DFT results

CuPt3 (space group #47), -1.2% uniaxial deformation along [001]; MEAM (force field); energy relative to the unstrained cell 0.992 meV/atom; uniaxial stress, positive in tension -1.900 GPa
MnP-type PdGe (space group Pnma), +2% biaxial strain in the (010) plane; PBEsol; volume 15.9 Å³/atom; vs experimental value: unstrained PdGe (Pnma): volume = 15.75 Å³/atom (diffraction)
ordered In0.5Ga0.5N (space group #26), -1.5% uniaxial deformation along [001]; PBE (remark: doubtful); uniaxial stress, positive in tension -3.376 GPa
Al2Ni2CoTa (space group #38); MACE-MPA-0 (machine-learned potential) (remark: doubtful: it relaxed to a cell whose proportions differ from the given one's by over 8%); lowest optical phonon at the zone centre (negative if imaginary) 54.70 cm⁻¹
InAg3 (space group #187); PET-OMAD-S (machine-learned potential); elastic constant C44 31.48 GPa; Poisson's ratio (Hill average) 0.348; longitudinal speed of sound in a polycrystal 3.591 km/s; transverse speed of sound in a polycrystal 1.734 km/s; elastic Debye temperature 220.8 K
ordered In0.25Al0.75N (space group #156), (0001) biaxial strain, ε = +2%; PBEsol; hole mass (harmonic mean over directions) 0.816 m_e; energy relative to the unstrained cell 10.02 meV/atom; mean in-plane stress, positive in tension 6.799 GPa
kyanite (Al2SiO5) (space group #2); PBEsol+D3; hole mass (harmonic mean over directions) 2.411 m_e
tin diselenide, two-dimensional structure; HSE06@PBE; electron affinity 5.09 eV
BiSb5Te9, two-dimensional structure; PBE; ionization energy 5.07 eV
T2-MgAl2C2 (space group P-3m1), -0.8% biaxial strain in the (11-20) plane; PBEsol; hole mass (harmonic mean over directions) 0.611 m_e; energy relative to the unstrained cell 1.509 meV/atom; mean in-plane stress, positive in tension -2.491 GPa
L12 GaFe3, (001) biaxial strain, ε = +0.75%; PBE; net magnetic moment 1.73 μB/atom
CsCl-type PdCa (space group #221); r2SCAN; calculated band gap 0.00 eV
hafnium silicate (space group #3); PBEsol; volume 16.5 Å³/atom; vs experimental value: HfSiO4 (I41/amd): volume = 10.73 Å³/atom (diffraction)
NbCoCu (space group Imma), +0.8% biaxial strain in the (001) plane; r2SCAN; net magnetic moment 0.57 μB/atom
ZrSe2, sheet, +3% uniaxial strain in its plane, at right angles to a shortest lattice vector; PBE; electron affinity 5.13 eV
CSi9 (space group I-4); r2SCAN; hole mass (harmonic mean over directions) 0.339 m_e